First-principles data

We ran r2SCANh on half-Heusler TiNiSn (space group F-43m) and found that its Debye temperature is 425 K. As measured, it has a Debye temperature of 417 K (calorimetric, low-temperature specific heat).